First-principles data

compound & space group & system & theory & result & measured \\
\hline
cubic RbPbBr$_3$ & Pm$\bar{3}$m, No. 221 & - & HSEsol & E$_{form}$ -1.32 eV atom⁻¹ & - \\
CrO(OH) & Pnma & - & HSE06 & calculated band-gap energy 4.67 eV & CrO(OH) (phase not stated): optical gap 3.0 eV (n-type inner layer of passive film on Cr, pH 8.5 buffer, photocurrent spectroscopy) \\
actinium manganese silicide AcMnSi & P4/nmm, No. 129 & double counting: fixed, kelvin: 600 & PBEsol+DMFT at 600 K with a fixed double counting, paramagnetic & band gap of the paramagnetic state from DMFT 0.0 eV; largest long-time local moment (z component, paramagnetic DMFT) 3.1 μ_B; maximum instantaneous local moment along a single axis (DMFT) 3.38 μ_B & - \\
intermetallic Ir$_2$MnAl & R$\bar{3}$m, No. 166 & - & r²SCAN & total magnetic moment per atom 0.00 Bohr magnetons per atom & - \\
PSF$_3$ & P$\bar{3}$m1, No. 164 & - & r2SCAN+D4 & density 1.86 g cm⁻³; energy relative to competing phases 9 meV atom⁻¹ & - \\
samarium gallium oxide Sm$_3$GaO$_6$ & Cmc2$_1$, No. 36 & - & HSE06 & volume per atom 14.2 Å³ per atom & volume 14.28 Å³/atom (diffraction) \\
LiCuMnSe2 & Fdd2 & - & r²SCAN & volume per atom 20.4 Å³ per atom & - \\
potassium copper thorium selenide KCuThSe$_3$ & Cmcm, No. 63 & - & r2SCAN+rVV10 & density 5.84 g cm⁻³; energy relative to competing phases -44 meV atom⁻¹; cohesive energy 4.78 eV atom⁻¹ & - \\
ZrTi2Al & Cmcm & - & PBE & density 4.87 g cm⁻³; energy relative to competing phases 25 meV atom⁻¹; cohesive energy 5.31 eV atom⁻¹; density of states at the Fermi level 0.68 per eV per atom & - \\
Ra2CrTaO6 & Fm-3m & - & HSE06 & calculated band-gap energy 4.10 eV & - \\
intermetallic KAu$_2$Bi & P6$_3$/mmc, No. 194 & - & r²SCAN & E$_{form}$ -0.19 eV atom⁻¹ & - \\
uranium cobalt carbide UCoC$_2$ & P4/nmm, No. 129 & - & the Hubbard-I limit (on PBEsol, with multiplets scaled as the lanthanides' are) & valence state of the f-block ion (Hubbard-I limit) 4; energy to transfer an electron from the valence band to the f shell (Hubbard-I) 0.9 eV & - \\